Within PBEsol, Li2YScS4 (P2/m) is found to have a ρ of 3.096 g/cm3, a mean NN distance of 2.614 Å, an a of 6.423 Å, a lattice parameter b of 3.760 Å, a c-axis lattice parameter of 6.512 Å and a ∠(a, c) of the conventional cell of 109.7 deg. Within PBEsol, cristobalite-like germanium diselenide (I-42d) is found to have a ρ of 4.750 g/cm3, a mean NN distance of 2.377 Å, an a of 5.794 Å, a c-axis lattice parameter of 9.605 Å and a mean distance between the selenium site and the 2 closest atoms of 2.377 Å. Measurements on GeSe2 (I-42d) find a = 5.731, c = 9.691 Å (powder X-ray diffraction). Measurements on GeSe2 (layered, α-GeS2 type, P21/c) find a density of 4.39 g/cm³. RbMnP (P4/nmm) was studied in PBEsol, where its ρ equals 3.572 g/cm3, its mean NN distance equals 2.617 Å, its a equals 3.773 Å, its c-axis lattice parameter equals 11.19 Å and its mean distance between the phosphorus site and the 4 closest atoms equals 2.255 Å. In experiments on RbMnP (P4/nmm), a = 4.284 Å (292 K, neutron powder diffraction). LaZrNO2 (I212121) was studied in r2SCAN, where its ρ equals 6.471 g/cm3, its mean NN distance equals 2.188 Å, its a equals 5.882 Å, its lattice parameter b equals 5.892 Å, its c-axis lattice parameter equals 8.180 Å and its shortest interatomic distance involving Zr equals 2.085 Å. Within HSE06, CaBeSbH (P3m1) is found to have a ρ of 4.131 g/cm3, a mean NN distance of 1.944 Å, an a of 4.110 Å, a c-axis lattice parameter of 4.722 Å and a mean distance between the antimony site and the 3 closest atoms of 2.466 Å. Co2NiAl (P4/mmm) was studied in PBEsol, where its ρ equals 7.703 g/cm3, its mean NN distance equals 2.438 Å, its a equals 3.448 Å, its c-axis lattice parameter equals 3.690 Å and its mean distance between the nickel site and the 12 closest atoms equals 2.496 Å. Zr2TiS6 (P-31c) was studied in r2SCAN+rVV10, where its ρ equals 3.605 g/cm3, its mean NN distance equals 2.473 Å, its a equals 6.223 Å and its c-axis lattice parameter equals 11.61 Å. NiGe2 (nickel digermanide) (Fm-3m) was studied in PBEsol, where its ρ equals 7.439 g/cm3, its mean NN distance equals 2.454 Å, its a equals 5.668 Å and its mean distance between the germanium site and the 4 closest atoms equals 2.454 Å.